When Mn₃Cd₃O₈ in C2/m (+0.75% uniaxial deformation along [010]) is calculated with PBEsol, the maximum site-projected spin moment is 3.598 μB, the E_strain is 0.087 meV per atom and the uniaxial stress (tension positive) is 0.413 GPa.

We ran PBEsol on La₂TiGaO₆ in P4/mmm (at 5 GPa) and found that its maximum site-projected spin moment is 0.310 μB.

We ran LDA on Cs2TlFeF6 in Fm-3m (+2.25% shear strain between [110] and [001]) and found that its maximum site-projected spin moment is 4.078 μB, its E_strain is 0.288 meV per atom and its shear stress is 0.253 GPa.

We ran PBE+U on Sr₂ScCoO₅ in Ima2 and found that its maximum site-projected spin moment is 2.920 μB.

We ran PBE on BaMn₂Bi₂ in I4/mmm (biaxially strained by +3.6% in the (100) plane, cell otherwise fixed) and found that its maximum site-projected spin moment is 3.858 μB. In the lab, BaMn2Bi2 (I4/mmm) shows an ordered moment of 3.83 μB (for Mn, at 4 K, by neutron diffraction, on a single crystal).

We ran r2SCAN+D3(BJ) on H₂CuSiO₄ in Pm and found that its maximum site-projected spin moment is 0.650 μB.

We ran r2SCAN on LuScFe2O6 in P1 and found that its maximum site-projected spin moment is 4.040 μB. In the lab, LuScFe2O6 (alloy, P63cm) shows an ordered moment of 3.5 μB (for Fe, 5 K, neutron powder diffraction).

When YCrFe₁₁ in Imm2 is calculated with PBE, the maximum site-projected spin moment is 2.440 μB.

We ran PBE+U on O'3-NaNiO₂ in C2/m and found that its maximum site-projected spin moment is 1.056 μB. As measured, NaNiO2 (C2/m) has an ordered moment of 1 μB (monoclinic Jahn-Teller distorted layered structure, powder, for Ni, neutron diffraction).

When Y2CoNi5 in R3m is calculated with PBE, the maximum site-projected spin moment is 1.330 μB.

We ran r2SCAN on Ba₄TiMn₃O₁₂ in Cmmm and found that its maximum site-projected spin moment is 2.980 μB.

When Nb3VO8 in Cmmm (-1% uniaxial strain along [010]) is calculated with HSE06 (remark: not the ground state; doubtful: the result may have an error that comes from the set-up or the analysis), the maximum site-projected spin moment is 1.848 μB.

When Be₆Mn₂FeNi₂₀ in Fm3̄m is calculated with PBE, the maximum site-projected spin moment is 3.400 μB.

When Sr2Fe2Zn5F18 in P-1 is calculated with r2SCAN, the maximum site-projected spin moment is 3.700 μB.

We ran PBE on CrCuAl₂₄ in C2/m and found that its maximum site-projected spin moment is 0.000 μB.

We ran r2SCAN+rVV10 on a 2D sheet of FePS₄ (in the unit cell of NiPS₄) and found that its maximum site-projected spin moment is 1.019 μB.

We ran PBE+U on AgNiF₄ in P2₁/c and found that its maximum site-projected spin moment is 1.820 μB.

We ran r2SCAN on CsVOF4 in Pnma and found that its maximum site-projected spin moment is 0.000 μB.

We ran WC on CsMnCl₃ in R3̄m (remark: not the ground state) and found that its maximum site-projected spin moment is 4.321 μB.

We ran LDA+U on MnPSe₃ in C2/m and found that its maximum site-projected spin moment is 4.364 μB. In experiments on MnPSe3 (layered rhombohedral, R-3), the ordered moment is 4.666 μB (powder, for Mn, 15 K, neutron magnetic PDF).

When Gd2O2Se in P-3m1 (-0.75% uniaxial strain along [0001]) is calculated with PBEsol, the maximum site-projected spin moment is 6.776 μB, the E_strain is 0.467 meV per atom and the uniaxial stress (tension positive) is -1.135 GPa.

We ran r2SCAN on MgNiFe₄O₈ in R3m (remark: not the ground state) and found that its maximum site-projected spin moment is 4.152 μB.

We ran HSE03 on VNbO₄ in Cmmm (alternating spin-up and spin-down (001) planes) and found that its maximum site-projected spin moment is 1.456 μB.

When Cs₃CoBr₅ in I4/mcm (alternating spin-up and spin-down (101) planes) is calculated with PBE, the maximum site-projected spin moment is 2.350 μB and the total energy with respect to the ferromagnetically initialised solution is -0.09 meV per Co atom.